First-principles data

| Crystal | Symmetry | Case | Method | Remark | Result | experimental value |
|---|---|---|---|---|---|---|
| B2 ZrRu | - | - | PBE | without LO-TO splitting | ω_max(Γ) 187 1/cm | - |
| Co2 Mo2 Si3 Ti1 | Cmcm, no. 63 | - | PBEsol | - | theoretical energy gap 0.00 eV | - |
| Mo1 W2 | P-3m1, no. 164 | under biaxial strain of -1.5% in the (0001) plane | PBEsol | - | V/N 15.3 Å^3/atom | - |
| Y2O3 | P6/mmm | started as P-62m | MACE-MPA-0+D3(BJ) (machine-learned potential) | - | heat of formation -3.53 eV/atom | Y2O3 (C-type (bcc), Ia-3): formation enthalpy -1906 kJ/mol (298.15 K) |
| Ge2 O5 V2 | P-3m1, no. 164 | - | rev-vdW-DF2 | - | heat of formation -1.73 eV/atom | - |
| Fe2 Se1 Te1 | P-6m2, no. 187 | -3% uniaxial deformation along [1-100] | SevenNet-l3i5 (machine-learned potential) | - | E_strained − E_unstrained 5.183 meV/atom; σ (uniaxial, tension positive) -3.248 GPa | - |
| zirconium orthosilicate (ZrSiO4) | Cmmm, no. 65 | - | GW (G0W0@PBE) | - | theoretical lowest direct band-gap energy E_dir 3.103 eV | - |
| manganese chloride (MnCl2) | C2/m, no. 12 | +1.5% shear, axes [010] and [100] | r2SCAN | - | net magnetization 0.00 Bohr magnetons per atom | - |
| rock-salt zinc(II) oxide | Fm-3m, no. 225 | - | PBEsol+U | doubtful: it includes the strain energy of another functional's geometry | relative energy vs. the wurtzite polymorph 99.12 meV/atom | - |
| Ag3 Pd3 Sn2 | Pmm2, no. 25 | in the Ni3Ag3Sn2 lattice | LDA | - | average distance from each atom to its closest neighbor 2.710 Å; average Pd-site bond length (12 nearest neighbors) 2.754 Å | - |
| C1 N1 Ti2 | Cm, no. 8 | - | PBE | - | electronic DOS in a window of about ±0.4 eV centered on the Fermi energy 0.314 states/eV per atom | - |
| hcp nickel | P6_3/mmc, no. 194 | - | PBE | - | net magnetization 0.63 Bohr magnetons per atom | Ni (fcc, Fm-3m): saturation moment per atom 0.616 μB (ground state, T = 0) |
| Ge1 Pt2 Si1 Ti2 | P-4m2, no. 115 | under biaxial strain of +0.75% in the (001) plane | PBEsol | - | unit-cell parameter a 4.186 Å; lattice parameter c 5.830 Å; ρ 9.533 g/cm3; average distance from each atom to its closest neighbor 2.543 Å; shortest Pt–neighbor distance in the first coordination shell 2.528 Å; longest Pt–neighbour distance in the first coordination sphere 2.574 Å | - |
| Cu3 S3 Sb1 | R3c, no. 161 | - | PET-OMat-S+D3(BJ) (machine-learned potential) | without LO-TO splitting | ω_max(Γ) 370 1/cm | - |
| Pb2 S3 Sn1 | I4/mmm, no. 139 | -0.75% uniaxial deformation along [001] | PBE | - | E_strained − E_unstrained 0.592 meV/atom; σ (uniaxial, tension positive) -0.957 GPa | - |
| B1 Fe3 P1 | Cmcm, no. 63 | - | PBE | - | net magnetization 0.73 Bohr magnetons per atom | - |
| SnSi6C7 | R3m | - | LAK | doubtful: it includes the strain energy of another functional's geometry | heat of formation -0.04 eV/atom | - |
| Cs1 Hg1 Sb1 | P6_3/mmc, no. 194 | - | PBE+D3(BJ) | doubtful | C44 13.38 GPa; Poisson's ratio (Voigt–Reuss–Hill average) 0.233; polycrystalline longitudinal sound velocity 2.665 km/s; polycrystalline transverse sound velocity 1.572 km/s; Debye temperature (elastic) 153.4 K | - |
| B5P3As2 | R3m | - | PBEsol | without LO-TO splitting | ω_max(Γ) 793 1/cm | - |
| Fe1 Mn1 Ni1 Pt1 | Pmm2, no. 25 | under biaxial strain of +3% in the (010) plane, other dimensions fixed | PBE | doubtful | average distance from each atom to its closest neighbor 2.647 Å; shortest Ni–neighbor distance in the first coordination shell 2.618 Å; longest Ni–neighbour distance in the first coordination sphere 2.853 Å | - |
| Ag2In2Bi | Cm | - | PBEsol | doubtful | unit-cell parameter a 9.883 Å | - |
| HT-LCO | - | - | PBE | - | unit-cell parameter a 2.848 Å; lattice parameter c 14.01 Å; ρ 4.955 g/cm3; average distance from each atom to its closest neighbor 1.977 Å; shortest Li–neighbor distance in the first coordination shell 2.107 Å; longest Li–neighbour distance in the first coordination sphere 2.107 Å | a = 2.816, c = 14.08 Å (powder X-ray diffraction), density 5.05 g/cm³ (layered rhombohedral) |
| Al1 Ge2 S5 Sb1 | - | freestanding sheet, +1.6% in-plane biaxial strain | PBE | - | E_strained − E_unstrained 4.265 meV/atom; avg. in-plane σ2D (tension > 0) 3.048 N/m | - |
| Ca1 Li4 N2 | I4_1/amd, no. 141 | - | PBEsol | - | heat of formation -0.56 eV/atom | - |